Q: What does r2SCAN+rVV10 give for Zn3Ta2O8(110) surface [C2/c, No. 15]?
A: The electron affinity Eea calculated with a semilocal XC functional is 3.47 eV and the semilocal IP is 7.72 eV.

Q: What does DFT (r2SCAN) give for MgPtO3(11-20) surface [R3c, No. 161]?
A: The electron affinity Eea calculated with a semilocal XC functional is 5.39 eV and the semilocal IP is 7.00 eV.

Task: estimate the r2SCAN+rVV10 result for ilmenite-type TlSbO3(0001) surface [R-3, No. 148].
Answer: electron affinity Eea calculated with a semilocal XC functional 2.68 eV and semilocal IP 5.37 eV

Task: estimate the r2SCAN+rVV10 result for Ca4DyO(BO3)3(010) surface [Cm, No. 8] (remark: from the mean of two faces 0.7 eV apart; a learned potential puts a cut that couldn't be used 0.32 J/m² lower; 4f levels left out).
Answer: electron affinity Eea calculated with a semilocal XC functional 1.10 eV and semilocal IP 6.20 eV

Q: What does r2SCAN+rVV10 give for the (110) surface of BeTe [F-43m]?
A: The electron affinity Eea calculated with a semilocal XC functional is 3.14 eV and the semilocal IP is 5.43 eV.

Task: estimate the r2SCAN+rVV10 result for InAl2P3(010) surface [Cc, No. 9].
Answer: electron affinity Eea calculated with a semilocal XC functional 3.87 eV and semilocal IP 5.76 eV

Q: What does r2SCAN+rVV10 give for Bi2WO6(110) surface [Aea2, No. 41] (remark: a learned potential puts a cut that couldn't be used 0.11 J/m² lower)?
A: The electron affinity Eea calculated with a semilocal XC functional is 3.92 eV and the semilocal IP is 6.23 eV.

When the (110) surface of AlSb (F-43m) is measured, the electron affinity is 3.65 eV (single crystal, (110) face, photoelectric threshold minus gap) and the ionisation energy is 5.22 eV ((110) face).
Q: What does DFT (r2SCAN) give for B3 AlSb(110) surface?
A: The electron affinity Eea calculated with a semilocal XC functional is 3.54 eV and the semilocal IP is 5.04 eV.